With LDA, we obtain for CuGa5Se8 (P-42m) a volume of 22.7 Å³/atom. Calculations on WIn6O12 (R-3, no. 148) (-0.75% biaxial strain in the (0001) plane) with PBEsol yield a volume of 12.2 Å³/atom. Experimentally, unstrained WIn6O12 (R-3) has a volume of 12.19 Å³/atom (diffraction). With SevenNet-0+D3(BJ) (machine-learned potential), we obtain for orthorhombic tridymite (SiO2) (C222_1, no. 20) (+3% uniaxial strain along [010]) a volume of 15.0 Å³/atom. As measured, unstrained SiO2 (C2221) has a volume of 15.08 Å³/atom (diffraction). With PBE, we obtain for FeCl2 (P4_2/mnm, no. 136) (-1.6% biaxial strain in the (001) plane) (remark: not the ground state) a volume of 20.7 Å³/atom. In the lab, unstrained FeCl2 (R-3m) shows a volume of 21.91 Å³/atom (diffraction). Calculations on IrNi7Si8 (Cm) (at 2 GPa) with PET-OMat-S (machine-learned potential) yield a volume of 12.3 Å³/atom. Calculations on ZnGeN2 (P3m1, no. 156) with LAK yield a volume of 12.1 Å³/atom. As measured, ZnGeN2 (Pna21) has a volume of 11.40 Å³/atom (diffraction). Calculations on AlWTa (P-6m2, no. 187) with PW91 yield a volume of 17.0 Å³/atom. Calculations on Co (Fm-3m, no. 225) with SevenNet-0 (machine-learned potential) yield a volume of 10.9 Å³/atom. As measured, it has a volume of 11.13 Å³/atom (diffraction). With PET-OMAD-S (machine-learned potential), we obtain for CaSnO2S (P4/mmm) (at 3 GPa) a volume of 16.0 Å³/atom. Calculations on ordered Sn0.5Ge0.25Si0.25 (Pmm2, no. 25) (-0.5% biaxial strain in the (001) plane) with PET-OMat-S (machine-learned potential) yield a volume of 28.7 Å³/atom. Calculations on Al2AsBi (R3m, no. 160) with LDA yield a volume of 26.6 Å³/atom. With r2SCAN, we obtain for WIrO6 (P4/mmm) (-2.4% uniaxial strain along [001]) a volume of 13.3 Å³/atom. With MACE-MPA-0 (machine-learned potential), we obtain for ordered SnS0.5Te0.5 (Cm, no. 8) a volume of 28.8 Å³/atom. Calculations on B20 CoSi (at 6 GPa) with PBE yield a volume of 10.6 Å³/atom. With PBE, we obtain for ZrHfPb3O7 (I4mm, no. 107) a volume of 15.6 Å³/atom. Calculations on wurtzite AlN (-2.4% biaxial strain in the (10-10) plane) with r2SCAN+D3(BJ) yield a volume of 10.0 Å³/atom. In the lab, unstrained AlN (P63mc) shows a volume of 10.43 Å³/atom (diffraction).